Simulation summary

Y2AgGa in P4/mmm, at 6 GPa
functional: r²SCAN
density of states within about 0.2 eV of the Fermi energy: 0.521 states/eV per atom

ZrO2 in P42/nmc, +1.5% biaxial strain in the (001) plane
functional: PBE
computed smallest direct gap: 3.861 eV
experimental value: ZrO2 (tetragonal, P42/nmc): smallest direct gap 5.87 eV (film, nanostructure, 5 nm layers in Al2O3 nanolaminate, Al2O3 absorption subtracted, optical transmission and reflection)

rutile HfO2 in P42/mnm, -3% biaxial strain in the (001) plane
functional: PET-OMat-S (machine-learned potential)
remark: without LO-TO splitting
top zone-centre optical mode: 832 cm⁻¹
experimental value: unstrained HfO2 (P21/c): highest zone-centre phonon 773 cm⁻¹ (Raman scattering)

Ta2SiGe in Pmmm
functional: MACE-MPA-0 (machine-learned potential)
remark: without LO-TO splitting
top zone-centre optical mode: 312 cm⁻¹

orthorhombic ordered In0.4Ga0.6P0.8As0.2 in Imm2, #44, -0.8% biaxial strain in the (010) plane
functional: revPBE
harmonic average of the effective mass of holes over crystal directions: 0.162 m0

L12 VPt3
functional: LDA
remark: doubtful: it includes the strain energy of another functional's geometry
E_form: -0.45 eV atom⁻¹
experimental value: VPt3 (I4/mmm): formation enthalpy -0.284 eV/atom (direct synthesis calorimetry at 1473 K)

orthorhombic CuHfTiAs3 in Pmm2, #25
functional: LDA
average volume per atom: 16.3 Å³ per atom

hexagonal ordered W0.5Mo0.5Co3 in P-6m2, #187
functional: PBEsol
E_form: -0.11 eV atom⁻¹

trigonal SnSi5C6 in P3m1, #156, -4.5% uniaxial strain along [0001]
functional: PBEsol
a: 3.179 Å
c-axis length: 14.87 Å
crystallographic density Dx: 4.227 g/cm^3
mean NN distance: 1.854 Å
smallest first-neighbour distance of silicon: 1.798 Å
maximum first-shell Si–neighbour separation r_max: 1.919 Å

trigonal ordered TiS1.4Se0.6 in P3m1, #156
functional: optB88-vdW
remark: doubtful: it includes the strain energy of another functional's geometry
E_form: -1.56 eV atom⁻¹

tetragonal InGa3Al2P6 in P-4m2, #115, -3% biaxial strain in the (110) plane, other dimensions held
functional: PBEsol
remark: doubtful
mean clamped-ion dielectric constant: 9.748
orientationally averaged refractive index in the long-wavelength limit: 3.122

trigonal TaGeSi in P3_212, #153, -1% biaxial strain in the (11-20) plane
functional: MACE-MPA-0 (machine-learned potential)
ΔE vs. the undeformed cell: 4.675 meV per atom
average in-plane stress (tensile positive): -5.039 GPa

rhombohedral YInGa2O6 in R3, #146, +3% biaxial strain in the (10-10) plane, other dimensions held
functional: HSE06@PBE
computed band gap: 3.17 eV

LaCuPb in P63/mmc
functional: LAK
remark: doubtful: it includes the strain energy of another functional's geometry
E_form: -0.43 eV atom⁻¹

tetragonal Sr2ZrSnO6 in P4/mbm, #127
functional: SevenNet-l3i5 (machine-learned potential)
average volume per atom: 14.1 Å³ per atom

Au2Sn in P63/mmc
functional: WC
density of states within about 0.2 eV of the Fermi energy: 0.348 states/eV per atom